DFT results

* In6P3As2Sb (P3m1), (0001) plane strained biaxially by -0.5%: PBEsol volume 27.6 Å³/atom
* GeBiInS4 (I-4m2): LDA volume 21.8 Å³/atom
* Cs4BiTaCl12 (P-3m1): PW91 volume 35.3 Å³/atom
* Ge2SiN4 (I-42d), (100) plane strained biaxially by -0.75%: LDA volume 10.3 Å³/atom
* LiCaF3 (Pm-3m): PET-MAD-S 1.6 (machine-learned potential) volume 10.1 Å³/atom
* W4S5Se3 (Pm), +1% biaxial strain in the (001) plane: PET-OMat-S+D3(BJ) (machine-learned potential) volume 18.8 Å³/atom
* Sr2BiTaO6 (R-3): PET-OMAD-S+D3(BJ) (machine-learned potential) volume 14.3 Å³/atom
* ordered Zr0.5Ti0.5Se2 (P-4m2): PBE volume 23.0 Å³/atom [experiment: Zr0.5Ti0.5Se2 (P2/m): volume 23.13 Å³/atom (diffraction)]
* ordered Mg0.25Cd0.25Zn0.5O (P3m1), P3m1 chemical order, 20% hetero-pairs: LDA volume 12.6 Å³/atom
* TaWMo2P4 (Pmm2), +0.8% biaxial strain in the (001) plane: RPBE volume 15.3 Å³/atom
* TiTa2Co9 (P4/mmm), at 2.5 GPa: EAM (force field) volume 12.3 Å³/atom
* Cs2MnS2 (Ibam): PBE volume 34.0 Å³/atom [experiment: volume 33.54 Å³/atom (diffraction)]
* Mn2PI (P3m1): PET-OMat-S (machine-learned potential) (remark: not the ground state; doubtful: it relaxed to a cell whose proportions differ from the given one's by over 8%) volume 26.4 Å³/atom
* AlPS4 (I222), (001) plane strained biaxially by +1.6%: r2SCAN+D3(BJ) volume 24.5 Å³/atom [experiment: unstrained AlPS4 (P222): volume 23.99 Å³/atom (diffraction)]
* ordered InSb0.25P0.75 (P-43m): PET-OMAD-S (machine-learned potential) volume 27.5 Å³/atom
* K2LiLuCl6 (R-3m): WC volume 26.4 Å³/atom
* CaCdMnO4 (I4mm): PBEsol volume 11.3 Å³/atom
* Ru3Co5 (Pmm2), (010) plane strained biaxially by -3%: MACE-MPA-0 (machine-learned potential) volume 11.7 Å³/atom
* ordered CdS0.75Se0.25 (P3m1): PBEsol volume 25.6 Å³/atom
* ordered Ta0.5Nb0.5C (P-6m2): PBE volume 11.5 Å³/atom
* ordered Ta0.5Nb0.5O2 (P21/c), (100) plane strained biaxially by +1.2%: PBEsol volume 11.8 Å³/atom
* ScInAl2N4 (I-4), +1% biaxial strain in the (001) plane: LDA volume 12.2 Å³/atom
* ScInS2Te (Imm2): PBEsol volume 30.7 Å³/atom
* LaLuO3 (P3m1), (0001) plane strained biaxially by +2%: PBEsol volume 14.5 Å³/atom
* AlAs, (001) plane strained biaxially by -3%: PBE+D3 volume 22.7 Å³/atom [experiment: unstrained AlAs (F-43m): volume 22.67 Å³/atom (diffraction)]
* smithsonite (ZnCO3) (R-3c), +0.5% biaxial strain in the (0001) plane: PBEsol volume 9.4 Å³/atom [experiment: unstrained ZnCO3 (R-3c): volume 9.39 Å³/atom (diffraction)]
* AlCl3 (Cmcm): PET-MAD-S 1.6 (machine-learned potential) volume 23.8 Å³/atom [experiment: AlCl3 (C2/m): volume 22.09 Å³/atom (diffraction)]
* CaPbTi2O6 (Imm2): SevenNet-0 (machine-learned potential) volume 12.1 Å³/atom
* CaAl2ZrO6 (R32): PBE volume 10.1 Å³/atom
* Ba2ZrPbO6 (Fm-3m): MACE-MPA-0 (machine-learned potential) volume 15.9 Å³/atom
* RbMg4YAs4 (P2/m): PBEsol volume 24.2 Å³/atom
* GaSc3O6 (R3), (0001) plane strained biaxially by -0.5%: optB88-vdW volume 11.3 Å³/atom